First-principles data

* Mg₄SiGe in P4/mmm, #123, (101) slab, 14.5-Å-thick slab: LDA computed direct gap Eg,dir 0.371 eV
* SnSiO₄ in P-42₁m, #113, (100) slab, 4.5-Å-thick slab: PBE VBM depth below vacuum 7.9 eV
* bcc Ta, (111) slab, 8.5-Å-thick slab: PBEsol average nearest-neighbor distance ⟨dNN⟩ 2.692 Å, slab thickness d between the centres of the outermost atoms 6.972 Å, separation of the closest pair of atoms 2.612 Å
* CoCl₂ in P-3m1, #164: LDA magnetic moment 1.0 μB per atom
* Rb₂H₄ZnCdO₂I₆ in P1, #1: MACE-MPA-0 (machine-learned potential) Voigt–Reuss–Hill shear modulus 2.43 GPa, aggregate Young's modulus Y (VRH) 6.41 GPa, highest Gamma-point phonon wavenumber of the calculated cell 3531 cm⁻¹, alloy formation enthalpy from the Cc parent compounds RbH₂CdOI₃ and RbH₂ZnOI₃ -0.419 meV/atom, VRH Poisson's ratio 0.318, polycrystalline longitudinal sound velocity 1.597 km s⁻¹
* VTaO₅ in P2₁/m, #11, (010) slab, 3.7-Å-thick slab: r2SCAN surface energy γ 0.6 J/m2
* hexagonal GaN, (10-10) slab, 8.4-Å-thick slab: HSE06@PBE computed energy band gap 2.6 eV [expt.: bulk GaN (P63mc): band gap = 3.42 eV (direct)]
* Mo, slab model of the (111) surface, thickness ≈ 10 Å, Nb substituted for the outermost Mo: PBE electronic density of states near the Fermi level (within about 0.2 eV) 1.010 states/eV per atom
* rock-salt VC in Fm-3m, #225, v_{V} (q = 0), in the vanadium-rich limit, using a cell of 32 atoms: PBEsol defect formation enthalpy ΔHf 5.1 eV
* GaInN₂ in P3m1, #156, (11-20) slab, 8.4-Å-thick slab: HSE06@PBE computed energy band gap 1.7 eV [expt.: In0.5Ga0.5N (alloy, wurtzite, P63mc): band gap = 1.75 eV (film, 295 K, optical absorption)]
* ZnLiSb in P6₃mc, #186, (11-20) slab, 8.7-Å-thick slab: r2SCAN (remark: doubtful: it includes the strain energy of another functional's geometry) surface energy γ 0.5 J/m2
* AgAu₅, slab model of the (100) surface, roughly 14 Å in thickness, corresponding to a {111} face of the cubic parent: PBEsol electronic density of states near the Fermi level (within about 0.2 eV) 0.280 states/eV per atom
* D022 Al₃Ti, (100) slab, 5.8-Å-thick slab: PBE surface energy γ 1.8 J/m2
* Cu₂LaSi₂ in I4/mmm, #139, As_{Si}, on 1 of 10 sublattice sites: PBE electronic density of states near the Fermi level (within about 0.4 eV) 0.254 states/eV per atom
* antifluorite K2PtCl6 in Fm-3m, (110) surface, 6.9 Å film: BLYP electron affinity χ 4.5 eV
* BaTe₂S in P-42₁m, #113: PBEsol formation energy -0.9 eV atom⁻¹
* Mg4AsCl5 in P31m: PBEsol computed largest energy gap near the Fermi level 2.473 eV, computed energy gap between occupied and unoccupied states 2.473 eV
* Mn2SSe in R-3m, I substituting for Se, 1 in 7: PBEsol (remark: doubtful) total magnetization of the cell 0.000 μB, largest atomic spin magnetic moment 3.897 μB
* Al₂TeSe in R3m, #160, 2D sheet, 1-layer-thick film: PBE+D3(BJ) average nearest-neighbor distance ⟨dNN⟩ 2.549 Å, separation of the outermost nuclei along the surface normal 5.015 Å, lattice parameter a 3.902 Å
* Ta2NbSi6 in C222: r2SCAN lattice parameter a 4.785 Å, lattice parameter b 8.290 Å, c-axis length 6.563 Å
* Ta₂Si in I4/mcm, #140, Hᵢ (q = 0), 24-atom supercell: LDA max. displacement of host atoms 0.046 Å
* Pd₂BaPAs in Cm, #8: PBE computed energy band gap 0.0 eV
* MoB₄ in Immm, #71, (110) slab, 15.2-Å-thick slab: PBEsol electron work function 5.2 eV
* Ge₃TiO₈ in C2/m, #12, Bi_{Ge} (site 1 of 2), with 11.1% bismuth: PBEsol (remark: doubtful) total magnetization of the cell 0.333 μB, largest atomic spin magnetic moment 0.071 μB
* Ti2NbAl9 in C2/m, neutral Ti vacancy, 36-atom cell: PBEsol mean outward relaxation of the nearest neighbours around the defect -0.012 Å, max. displacement of host atoms 0.155 Å
* 4H-SnS₂, 2D sheet, 3-layer: PBEsol+D3(BJ) (remark: doubtful) VBM depth below vacuum 6.3 eV [expt.: SnS2 (P-3m1): ionisation energy = 6.54 eV]
* WS₂ in P6₃/mmc, #194: GLLB-SC orientationally averaged effective hole mass (harmonic average) 0.662 m_e [expt.: WS2 (single layer, P63/mmc): hole mass = 0.39 m_e (monolayer, film, 300 K, parabolic fit of ARPES bands)]
* PdSe2 in Pa-3: PBE formation energy -0.3 eV atom⁻¹
* Cd6SSe5 in R3, Mg substituting for Cd (site 3 of 4), 1 in 12: AM05 (remark: doubtful: it includes the strain energy of another functional's geometry) substitution energy E_sub -1.2 eV
* SnPb₂SeTe₂ in P-3m1, #164, (10-10) slab, 15.7-Å-thick slab: PBE average nearest-neighbor distance ⟨dNN⟩ 3.023 Å, slab thickness d between the centres of the outermost atoms 14.54 Å, separation of the closest pair of atoms 2.885 Å
* WNbS₃Se in P3m1, #156, V_{Se} (q = 0), 24-atom supercell: optB88-vdW electronic density of states near the Fermi level (within about 0.4 eV) 0.273 states/eV per atom
* WZrS2Te2 in P-6m2, Sb substituting for Te, 1 in 8: rVV10 substitution energy E_sub 1.1 eV